Calculated properties

| compound | space group | case | theory | remark | E_vac − E_F [eV] | lab value |
|---|---|---|---|---|---|---|
| Sr-Au-Sn compound SrAu₃Sn₂ | C2/m | (110) facet, d_slab = 9.2 Å | r²SCAN | - | 3.57 | - |
| arsenic selenide | - | point defect Si(As) (6-fold site) in a sheet, 25% Si-doped | r²SCAN | doubtful | 4.32 | - |
| dimolybdenum carbide | R3̄m | (112̄0) facet, d_slab = 10.4 Å | BEEF-vdW | - | 4.28 | Mo2C (phase not stated): work function 4.74 eV |
| Cr-Rh compound CrRh₅ | P6̄2m | (101̄0) facet, d_slab = 8.0 Å | HSE12s | - | 4.10 | - |
| Ti4FeRh | P4/mmm | (101) surface, 5.7 Å film | BEEF-vdW | - | 3.38 | - |
| Pt-Pd-Au compound PtPd₆Au₂ | C2/m | (100) facet, d_slab = 4.2 Å | PBEsol | - | 5.08 | - |
| Ba-Ca compound BaCa₆ | R3̄ | (112̄0) facet, d_slab = 8.2 Å | PBEsol | - | 2.72 | - |
| Sr-La compound SrLa₂ | I4/mmm | (110) facet, d_slab = 7.9 Å | AM05 | - | 1.54 | - |
| hcp barium | P6₃/mmc | (0001) facet, d_slab = 3.6 Å | r²SCAN | doubtful | 2.12 | Ba (phase not stated): work function 2.52 eV (mean of literature values, surface cleanliness less certain) |
| Sr-Mg-Ag compound Sr₄Mg₃Ag | - | (110) film, ~11 Å thick, indexed on the ordered crystal's axes, outermost Sr replaced by Eu | r²SCAN | - | 2.84 | - |
| Lu-Ni-Al compound LuNiAl₂ | Cmcm | (001) facet, d_slab = 13.5 Å | r2SCAN-L | - | 4.06 | - |
| chromium hafnium carbide Cr₂Hf₂C₃ | C2/m | (001) facet, d_slab = 4.8 Å | PBEsol | - | 4.33 | - |
| Zr-Pd-Ag compound ZrPd₂Ag | P4/mmm | (110) facet, d_slab = 4.8 Å | v2-sregTM | doubtful | 4.27 | - |
| strontium calcium zinc silicide SrCa₂Zn₂Si₂ | R3̄m | (112̄0) facet, d_slab = 4.2 Å | HSE06 | - | 2.81 | - |
| Ca3PdIn3Ge2 | P-62m | (10-10) surface, 6.3 Å film | GAM | - | 3.36 | - |
| Pt-Zn-In compound PtZnIn | - | (110) film, approximately 11 Å thick, with Ga on the outermost In sites | MS0 | doubtful: the k-mesh, or the interpolation on it, may be too coarse | 4.42 | - |
| WRu2Zn | Fm-3m | (110) surface, 8.6 Å film | PBEsol | - | 4.89 | - |
| diyttrium carbide electride | R3̄m | (112̄0) facet, d_slab = 8.9 Å | LDA | - | 2.92 | Y2C (R-3m): work function 2.9 eV (polycrystal, photoelectron spectroscopy) |
| Co-Pt-Ni-Al compound Co₂PtNi₂Al₅ | - | (101) film, ~8 Å thick, indexed on the ordered crystal's axes, outermost Al replaced by Si | HSE06 | doubtful | 4.42 | - |
| zirconium cobalt phosphide ZrCo₄P₂ | P4₂/mnm | (001) facet, d_slab = 7.0 Å | r²SCAN | doubtful | 4.28 | - |
| Eu-Ir-Sn compound EuIrSn₂ | Cmcm | (001) facet, d_slab = 7.5 Å | PBEsol | - | 3.98 | - |
| BaMg5Au2 | Immm | (100) surface, 10.8 Å film | r²SCAN | - | 3.26 | - |
| Ta-Co compound Ta₂Co | I4/mcm | (100) facet, d_slab = 6.1 Å | SG4 | - | 3.49 | - |
| La-Cu compound La₃Cu | Imm2 | (100) facet, d_slab = 7.2 Å | HSE06 | - | 2.86 | - |